r²SCAN+U run on rutile MnO2 finished: energy of formation = -1.8 eV/atom; vs experimental value: formation enthalpy -520.03 kJ/mol (pyrolusite, 298 K)
DFT (r2SCAN) run on Cu2MgGeTe4 (I-42m) finished: energy of formation = -0.3 eV/atom
DFT (r2SCAN) run on DyOF (R-3m) finished: energy of formation = -4.3 eV/atom
r²SCAN+D4 run on AgAsS (Pca21) finished: energy of formation = 0.0 eV/atom
DFT (r2SCAN) run on ScMg2Zn intermetallic (F-43m) finished: energy of formation = -0.1 eV/atom
DFT (r2SCAN) run on matlockite-type NdOCl finished: energy of formation = -3.4 eV/atom; vs experimental value: formation enthalpy -1010 kJ/mol, or -3.489 eV/atom (powder, 298 K, oxide melt drop solution calorimetry)
DFT (r2SCAN) run on praseodymium iridium oxide Pr5Ir2O12 (C2/m) finished: energy of formation = -2.7 eV/atom
r²SCAN+U run on lithium manganese vanadium fluoride LiMnVF6 (P321) finished: energy of formation = -3.1 eV/atom